{"compound": "rhombohedral LiScAlBiO6", "space_group": "R3, rhombohedral", "system": "uniaxial [1-100] strain of +3%, laterally clamped", "method": "r2SCAN", "remark": "without LO-TO splitting", "top optical phonon [cm-1]": 668}
{"compound": "rhombohedral Sc2S2Se", "space_group": "R-3m, rhombohedral", "method": "r²SCAN+D3(BJ)", "remark": "without LO-TO splitting", "top optical phonon [cm-1]": 357}
{"compound": "NiAs-type IrSn", "space_group": "P6_3/mmc, hexagonal", "method": "r2SCAN", "remark": "without LO-TO splitting", "top optical phonon [cm-1]": 172}
{"compound": "orthorhombic Mg2GeO4 (magnesium orthogermanate)", "space_group": "Cmc2_1, orthorhombic", "method": "PBEsol", "remark": "without LO-TO splitting", "top optical phonon [cm-1]": 732, "measured": "Mg2GeO4 (Fd-3m): highest zone-centre phonon 777 cm⁻¹ (powder, Raman)"}
{"compound": "hexagonal LaCuSi", "space_group": "P6_3/mmc, hexagonal", "method": "PET-OMat-S (machine-learned potential)", "remark": "without LO-TO splitting", "top optical phonon [cm-1]": 278}
{"compound": "SrW2Si2C", "space_group": "P4/mmm", "method": "SOGGA11", "remark": "without LO-TO splitting", "top optical phonon [cm-1]": 602}
{"compound": "Be3CdTe4", "space_group": "P-43m", "method": "PET-OMAD-S (machine-learned potential)", "remark": "without LO-TO splitting", "top optical phonon [cm-1]": 473}
{"compound": "orthorhombic CaZn", "space_group": "Cmcm, orthorhombic", "method": "PBEsol", "remark": "without LO-TO splitting", "top optical phonon [cm-1]": 187}
{"compound": "cubic K3OI", "space_group": "Pm-3m, cubic", "method": "r2SCAN", "remark": "without LO-TO splitting", "top optical phonon [cm-1]": 219}
{"compound": "triclinic Tl3Ga3SeS2Te3", "space_group": "P1, triclinic", "method": "rVV10", "remark": "without LO-TO splitting", "top optical phonon [cm-1]": 319}
{"compound": "tetragonal Al2InGa", "space_group": "P4/mmm, tetragonal", "method": "SevenNet-l3i5 (machine-learned potential)", "remark": "without LO-TO splitting", "top optical phonon [cm-1]": 159}
{"compound": "tetragonal HfZrN2O", "space_group": "I4mm, tetragonal", "system": "9 GPa", "method": "r2SCAN", "remark": "without LO-TO splitting", "top optical phonon [cm-1]": 847}
{"compound": "orthorhombic In4GaAsSb4", "space_group": "Imm2, orthorhombic", "system": "4.5 GPa", "method": "PBEsol", "remark": "without LO-TO splitting", "top optical phonon [cm-1]": 226}
{"compound": "Eu2PdPtGe6", "space_group": "Amm2", "method": "r2SCAN", "remark": "without LO-TO splitting", "top optical phonon [cm-1]": 245}
{"compound": "cubic CaPdF6", "space_group": "Fm-3m, cubic", "system": "ε_biax = +3% in the (111) plane", "method": "r2SCAN", "remark": "without LO-TO splitting", "top optical phonon [cm-1]": 623}
{"compound": "tetragonal B2NP", "space_group": "P-4m2, tetragonal", "system": "ε_biax = +0.8% in the (001) plane", "method": "PBEsol", "remark": "without LO-TO splitting", "top optical phonon [cm-1]": 901}
{"compound": "tetragonal GdSnC", "space_group": "P4/nmm, tetragonal", "method": "PBEsol", "remark": "without LO-TO splitting", "top optical phonon [cm-1]": 465}
{"compound": "monoclinic Ba2Y2O5", "space_group": "C2/m, monoclinic", "method": "BEEF-vdW", "remark": "without LO-TO splitting", "top optical phonon [cm-1]": 490}
{"compound": "orthorhombic ZnTiO3 (zinc metatitanate)", "space_group": "Pnma, orthorhombic", "system": "same cell size and shape as ZnZrO3", "method": "PBEsol", "remark": "without LO-TO splitting", "top optical phonon [cm-1]": 678}
{"compound": "tetragonal MnPtCu2", "space_group": "I4/mmm, tetragonal", "system": "+3% [110] uniaxial strain", "method": "PBEsol", "remark": "without LO-TO splitting", "top optical phonon [cm-1]": 245}
{"compound": "hexagonal Mg3ZnGa2Al3", "space_group": "P-62m, hexagonal", "method": "HSE06", "remark": "without LO-TO splitting", "top optical phonon [cm-1]": 279}
{"compound": "tetragonal SrLa2O2F4", "space_group": "I4/mmm, tetragonal", "method": "r2SCAN", "remark": "without LO-TO splitting", "top optical phonon [cm-1]": 557}
{"compound": "orthorhombic CoPdAgIn", "space_group": "Pmmm, orthorhombic", "system": "same cell size and shape as PtPdAgIn", "method": "PBEsol", "remark": "without LO-TO splitting", "top optical phonon [cm-1]": 182}
{"compound": "hexagonal NbB4", "space_group": "P6_3/mmc, hexagonal", "method": "r2SCAN", "remark": "without LO-TO splitting", "top optical phonon [cm-1]": 931}